crystal, symmetry, system, expt., theory, remark, result
tetragonal TaTi2Mo13, P4/mmm, -, -, DFT (PBEsol), -, elastic constant C44 81.37 GPa; Poisson's ratio (Hill average) 0.324; longitudinal speed of sound in a polycrystal 6.150 km/s; transverse speed of sound in a polycrystal 3.137 km/s; elastic Debye temperature 420.5 K
Sr2CaZr3O9, Pm, -, -, MACE-MPA-0 (machine-learned potential), without LO-TO splitting, top optical phonon 737 cm⁻¹
Cr2Ga2SeS5, Cm, spins alternating (001) planes, -, HSEsol, doubtful: it includes the strain energy of another functional's geometry, energy relative to the ferromagnetic start 8.31 meV per Cr atom
rhombohedral TlAgMnSnI6, R3, -, -, MACE-MPA-0 (machine-learned potential), -, volume 39.2 Å³ per atom
YbFe2Ge2, I4/mmm, spins ferromagnetic, "YbFe2Ge2 (I4/mmm): band gap = 0 eV (a metal, no gap)", HSE06 hybrid DFT, -, calculated band gap 0.00 eV
monoclinic Sr2Ag2SeTeF2, Cm, -, -, DFT (PBEsol), -, mean electron mass 0.23 electron masses
trigonal iron thiogallate, -, spins alternating (10-10) planes, -, DFT-LDA, doubtful: it includes the strain energy of another functional's geometry, energy relative to the ferromagnetic start -88.51 meV per Fe atom
tetragonal Pb4GeS5, I4, -, -, PET-OMAD-S (machine-learned potential), -, volume 24.7 Å³ per atom
C10H6Cl2N2S2, P-1, at 4 GPa, -, r2SCAN+D3(BJ)-ATM, -, mean electron mass 0.74 electron masses
monoclinic Bi2InSbTe6, Pm, -, -, r2SCAN0, -, calculated band gap 1.06 eV
tetragonal Pt8Cu, I4/mmm, on the lattice of Rh8Cu, -, AM05, -, density of states within about 0.2 eV of the Fermi level 1.116 states/eV per atom
CrCo, Pnma, at 20 GPa, -, DFT (PBEsol), -, density of states within about 0.2 eV of the Fermi level 1.066 states/eV per atom
monoclinic Lu3ScGe4, Cm, +2% biaxial strain in the (010) plane, -, r2SCAN meta-GGA, doubtful, energy relative to the unstrained cell 9.872 meV/atom
trigonal YLuAl2O6, P-3m1, +1% uniaxial strain along [1-100], -, r2SCAN meta-GGA, -, mean transverse strain -0.314 %
rhombohedral cadmium cyanamide, R-3m, "-2.4% biaxial strain in the (0001) plane, other dimensions held", -, vdW-DF3-opt1, -, "energy relative to the unstrained cell 9.509 meV/atom; mean in-plane stress, positive in tension -4.896 GPa"
tetragonal Ta5WRu4, P4/mmm, -, -, PET-OMat-S (machine-learned potential), doubtful: the cell is unstable against strain in DFT, shear modulus (Hill average) 56.95 GPa; Young's modulus (Hill average) 158.6 GPa; elastic constant C11 288.7 GPa; elastic constant C12 244.9 GPa; elastic constant C13 199.5 GPa; elastic constant C33 348.5 GPa
monoclinic TiVB2, P21/c, -, -, r2SCAN meta-GGA, -, density of states within about 0.4 eV of the Fermi level 0.405 states/eV per atom
Nb3Ru4Zn, R-3m, -, -, DFT (PBEsol), -, lowest optical phonon at the zone centre (negative if imaginary) 123.3 cm⁻¹
Mg3Pt2Ga4, C2/m, -, -, DFT (PBEsol), -, density of states within about 0.2 eV of the Fermi level 0.273 states/eV per atom
monoclinic C5H8F4N2O, C2/c, -0.75% biaxial strain in the (001) plane, -, DFT-LDA, -, calculated smallest direct gap 3.994 eV
Ba4Zn2PNAs2, Pm, -0.5% biaxial strain in the (001) plane, -, evGW0@PBEsol, -, calculated smallest direct gap 1.111 eV
RbZnP, P-6m2, -, -, r2SCAN+D3(BJ)+SOC, -, volume 25.5 Å³ per atom
tetragonal SrZrN2, I-42d, -, -, HSE06 hybrid DFT, -, volume 17.8 Å³ per atom
A15 trivanadium silicide, -, -0.75% uniaxial strain along [111], unstrained V3Si (Pm-3n): volume = 13.24 Å³/atom (diffraction), r2SCAN meta-GGA, -, volume 12.8 Å³ per atom
BaMn2Ge2, I4/mmm, spins alternating (100) planes, -, rVV10, -, net moment 0.00 μB per atom
orthorhombic Ge2S3, Pnma, -, -, rev-vdW-DF2, doubtful: the gap is so narrow that the bands may be inverted, hole mass (harmonic mean over directions) 0.588 m_e
HP1-SiS2, P21/c, -, SiS2 (I-42d): volume = 21.34 Å³/atom (diffraction), rev-vdW-DF2, -, volume 22.6 Å³ per atom
orthorhombic RhSbS, Pmn21, -, -, revTPSS, -, density of states within about 0.2 eV of the Fermi level 0.036 states/eV per atom
monoclinic Ru6Cu2IrCo6, Cm, -0.8% uniaxial strain along [001], -, DFT (PBEsol), not the ground state; doubtful: two programs disagree under PBEsol, net moment 0.42 μB per atom
Fe2CuAl2Ga, I4/mmm, -, -, DFT (PBEsol), -, density of states within about 0.4 eV of the Fermi level 0.825 states/eV per atom; largest spin moment on one atom 0.083 μB
rhombohedral Ag2HfTeO6, R3, -, -, MGGAC, -, onset of strong absorption (10 per μm) 3.865 eV; reflectance at 589 nm 12.39 %; refractive index at 589 nm 2.085; extinction coefficient at 589 nm 0.042; refractive index at 193 nm 2.135; extinction coefficient at 193 nm 0.731
orthorhombic ScInTe3, Cmc21, -, -, HSE06+D3, -, lattice constant a 4.290 Å; lattice constant b 22.05 Å; lattice constant c 7.050 Å; density 5.404 g/cm³; mean distance to the nearest neighbour 2.801 Å; shortest distance from Te to its first shell of neighbours 2.736 Å